Calculated properties

We ran hybrid DFT (HSE06) on pyrite-type SnO2 (Pa-3) (+0.5% uniaxial strain along [111]) and found that its a-axis lattice constant is 5.091 Å, its ρ is 7.588 g cm⁻³, its mean nearest-neighbour (NN) spacing is 2.076 Å, its shortest Sn–neighbor distance in the first coordination shell is 2.075 Å, its longest Sn–neighbour distance in the first coordination sphere is 2.084 Å and its mean lateral strain ε_lat is -0.135 %. In experiments on unstrained SnO2 (cassiterite, P42/mnm), the density is 7 g/cm³ (synthetic). When Hf6Nb2VIn3 (Cmmm) is calculated with DFT (PBEsol), the formation enthalpy is -0.13 eV/atom. When CuIn2PSe2 (I-4m2) (at 8 GPa) is calculated with sX-LDA, the calculated minimum direct energy gap is 1.201 eV. We ran DFT (PBEsol) on Co4Ni4AsP3 (I4mm) (at 2.5 GPa) and found that its DOS within ~0.4 eV of E_F is 0.388 states/eV per atom. When ordered Ga0.25Al0.75N (R3m) (-2% biaxial strain in the (0001) plane) is calculated with DFT (LDA), the calculated band gap is 2.76 eV. In experiments on Ga0.25Al0.75N (alloy, wurtzite, P63mc), the band gap is 5.25 eV (film, 300 K, deep-UV photoluminescence). We ran PET-OMat-S+D3(BJ) (machine-learned potential) on MgYNS (P4/mmm) and found that its mean atomic volume is 16.0 Å³/atom. When La2AsTe (P4/mmm) (on the lattice of La2AsSe) is calculated with SevenNet-0 (machine-learned potential), the wavenumber of the lowest-lying optical phonon at the Brillouin zone centre (negative if imaginary) is 40.91 1/cm. We ran PBEsol+SOC on MoSi2-type Au2Al (-0.5% biaxial strain in the (001) plane) (remark: without LO-TO splitting) and found that its ω_max(Γ) is 207 1/cm.